Crystal	Symmetry	Case	expt.	Theory	Remark	Volume [Å³ per atom]
CuSeO4	Cmcm	-	-	PET-OMat-S (machine-learned potential)	-	13
Sn₃S₅Se	P3m1, trigonal	-	-	PBE+D3(BJ)	-	23
Tl₆MnO₄	P6₃mc, hexagonal	-	-	PBE+U	-	29
NbRhCoAg	Pmmm, orthorhombic	biaxial ε∥ = +1%, (001) plane	-	DFT (r2SCAN)	-	15
In₂GaAlO₆	R3, rhombohedral	biaxial ε∥ = +1.6%, (0001) plane	-	MACE-MPA-0 (machine-learned potential)	-	11
rock-salt SiC	Fm-3m	-	SiC (51-layer polytype, R3m): volume 10.34 Å³/atom (diffraction)	DFT (PBE)	-	8
SC16 GaAs	Pa-3	-	GaAs (F-43m): volume 22.59 Å³/atom (diffraction)	PET-OMat-S (machine-learned potential)	-	22
KLaTi₂O₆	Amm2, orthorhombic	-	-	MACE-MPA-0 (machine-learned potential)	-	12
SnGeSi₂O₈	P1, triclinic	biaxial ε∥ = +0.5%, (001) plane	-	PET-MAD-S 1.6 (machine-learned potential)	-	15
InGaPAs	P3m1, trigonal	uniaxially strained by -3% along [0001]	-	PET-OMat-S (machine-learned potential)	-	25
SrNi2Ge2	I4/mmm	at 6 GPa	-	DFT (PBE)	-	17
TaIrCoAl	P4mm	-	-	DFT (r2SCAN)	-	14
ZnSnN2	Cm	-	-	DFT (r2SCAN)	-	14
In₂Ga₂S₂TeSe	P3, trigonal	-	-	PBE+D3(BJ)	-	27
DyY	Pm3̄m, cubic	-	-	PET-OMat-S (machine-learned potential)	not the ground state	32
NbRhCo₂	P4/mmm, tetragonal	-	-	PET-OMat-S (machine-learned potential)	-	13
SiSn	P6₃mc, hexagonal	uniaxially strained by +1% along [11̄00]	-	GFN1-xTB (tight binding)	-	28
Ce2ZnZrO6	Fm-3m	-	-	SevenNet-0 (machine-learned potential)	-	14
Ni2Cu5	R-3m	+1.2% biaxial strain in the (0001) plane	-	MEAM (force field)	-	12
Ag₂AlInTe₄	I4̄, tetragonal	-	-	DFT (PBEsol)	-	31
rutile SnO₂	P4₂/mnm, tetragonal	-	volume 11.91 Å³/atom (diffraction)	CHGNet 0.3.0 (machine-learned potential)	-	13
TiNbCuAl₅	P4/mmm, tetragonal	biaxial ε∥ = +2%, (001) plane	-	DFT (r2SCAN)	-	16
Co₂Si	P6₃/mmc, hexagonal	under 6 GPa	Co2Si (Pnma) at ambient pressure: volume 10.89 Å³/atom (diffraction)	DFT-LDA	-	10
bcc Ti	-	-	volume 17.68 Å³/atom (298 K, diffraction)	DFT (r2SCAN)	-	17
Zr₃W₃Al₂C₄	P3m1, trigonal	-	-	PET-OMat-S (machine-learned potential)	-	14
CdSn₅S₆	Pm, monoclinic	biaxial ε∥ = -0.75%, (010) plane	-	rVV10	-	25
Ti4Ru5Ni	P4/mmm	-0.5% biaxial strain in the (110) plane	-	PET-OMat-S (machine-learned potential)	-	14
NbZrTaO6	P3m1	-	-	MACE-MPA-0 (machine-learned potential)	-	11
HfZrTaN₃	P3̄m1, trigonal	-	-	MACE-MPA-0 (machine-learned potential)	-	12
TaCoAl	Cmmm, orthorhombic	-	-	DFT (PBEsol)	-	14
MoSnSi	P3₂12, trigonal	biaxial ε∥ = -1%, (0001) plane	-	DFT (PBEsol)	-	16
Ga3InSb4	R3m	-	-	DFT (PBEsol)	-	30